r2SCAN run on FH2NZn [I4mm, tetragonal] finished: volume = 11.6 Å³/atom
r²SCAN+rVV10 run on (0001) S2Te surface [R-3m, rhombohedral] finished: ionization potential (IP) = 6.15 eV
r2SCAN run on N8Sc5TiZr2 [R-3m, rhombohedral] finished: volume = 11.3 Å³/atom
r2SCAN run on GeRe2Si [P-6m2, hexagonal] finished: volumetric mass density = 13.33 g/cm³, energy relative to the most stable decomposition products = 209 meV atom⁻¹, cohesive energy = 5.81 eV/atom, total density of states (TDOS) at E_F = 0.29 per eV per atom
r²SCAN+rVV10 run on SrAl2Te4 [I422] finished: volume = 33.0 Å³/atom
r2SCAN run on NNbZr [P4/mmm, tetragonal] finished: magnetic moment per atom = 0.00 μB per atom
DD-r²SCANH with spin-orbit coupling run on Zn4B6O12S [I-43m] finished: calculated band gap E_g = 8.11 eV
r2SCAN run on Fe3Co9Si3B [I4mm] finished: compression modulus = 242 GPa
r2SCAN run on (211) CoMnSi4 surface [Cmce, orthorhombic], no spin finished: surface energy = 2.06 J/m^2
r²SCAN+rVV10 run on HfGeSe3 [Pnma] finished: heat of formation = -1.01 eV/atom
r²SCAN+rVV10 run on (10-12) MgTe surface [P6422, hexagonal] finished: ionization potential (IP) = 5.42 eV
r²SCAN+rVV10 run on NbTe3 [Cmcm, orthorhombic] finished: magnetic moment per atom = 0.00 μB per atom
r²SCAN+DMFT at 600 K, paramagnetic run on Mg2O3V [Immm, orthorhombic], double counting: following, kelvin: 600 finished: charge gap of the paramagnetic DMFT solution = 3.7 eV, largest persistent on-site moment along one axis in the paramagnetic DMFT solution = 2.91 Bohr magnetons, maximum root-mean-square z component of the instantaneous local moment in DMFT = 2.98 Bohr magnetons
r2SCAN run on AlBeTa [P63/mmc, hexagonal] finished: heat of formation = -0.16 eV/atom
LDA run on BN [F-43m, cubic] finished: max. thickness-shear k² = 1.8 %, maximum effective transverse piezoelectric coefficient e31,f = 0.72 C/m2, maximum piezoelectric energy-harvesting FOM (e31,f)²/(ε_0ε_r) = 8.7 GPa, piezoelectric sensing figure of merit of a clamped film = 12.1 GV/m
HSE06 run on Cd2Hf(CN2)N2 [P-3m1] finished: calculated band gap E_g = 1.34 eV
r2SCAN run on BaCaSi [Pnma, orthorhombic] finished: heat of formation = -0.54 eV/atom
r2SCAN run on CoAl6Si2 [P-62m], (10-11) surface, no spin finished: work function φ = 4.23 eV
r²SCAN's bands fitted to HSE06's (with spin-orbit coupling) run on CdGaInO6Sn [R3, rhombohedral], temperature: 300, bands: hse06, carriers: electrons, doping: 19 finished: band gap used in the calculation (HSE06 with spin-orbit coupling) = 2.89 eV
HSE06 run on As2InRb3 [Ibam, orthorhombic] finished: calculated minimum direct band gap = 1.06 eV
r2SCAN run on (10-14) LiS2Sc surface [R-3m, rhombohedral] finished: surface energy = 0.51 J/m^2
r2SCAN run on LaMn [Pm-3m, cubic] finished: heat of formation = 0.06 eV/atom
r²SCAN+rVV10 run on AlAs2Ga3Li2Te4 [P-4m2, tetragonal] finished: magnetic moment per atom = 0.00 μB per atom
r2SCAN run on As2Li3Na3 [P21/m, monoclinic] finished: magnetic moment per atom = 0.00 μB per atom
a learned potential, on a structure that the potential relaxed and DFT didn't run on Bi2O3 [I-43d] finished: equilibrium volume V_0 from ML force field relaxation only (no DFT relaxation) = 20.61 Å³/atom, ΔE_f with both energy and relaxation from an ML potential instead of DFT = -1.012 eV/atom, ML-potential decomposition energy (negative if stable, structure relaxed by the potential and not by DFT) = 170 meV atom⁻¹ [lab value: Bi2O3 (P-421c): volume = 16.91 Å³/atom (diffraction); Bi2O3 (monoclinic, P21/c): formation enthalpy = -574 kJ/mol (298 K)]
r²SCAN+rVV10 run on YI2 [I4/mmm], (102) surface finished: work function φ = 3.77 eV
revTPSS run on Sc7Se3S5 [R3m] finished: magnetic moment per atom = 0.00 μB per atom
r²SCAN+rVV10 run on (110) Bi2Th surface [P4/nmm, tetragonal] finished: work function φ = 4.06 eV
HSE06 run on As4BaCs4O12Sr3 [P3, trigonal] finished: maximum directional lattice thermal conductivity κ_lat at T = 300 K (BTE with HSE06 force constants) = 1.04 W m-1 K-1
r2SCAN run on Cu15Si4 [I-43d] finished: intermediate-to-maximum principal plasma frequency ratio = 1, integrated solar absorptance A_sol of an optically flat surface = 34 %, daylight transmittance at a film thickness of 10 nm = 27 %, −Re(ε)/Im(ε) at a wavelength of 633 nm = 0.29, reflectance at 633 nm = 56 %, difference in reflectivity between polarization directions at a wavelength of 633 nm = 0 points
PBEsol run on (100) Nb2Ta13 surface [P42/mnm, tetragonal] finished: surface energy = 2.84 J/m^2
phonons at Γ and the response to a field (r²SCAN+rVV10) run on AuBiK2 [Cmcm, orthorhombic], temperature: 600, bands: hse06, carriers: electrons, doping: 19 finished: static dielectric constant ε_s (AMSET input) = 14.3, effective polar-mode energy E_po = 10 meV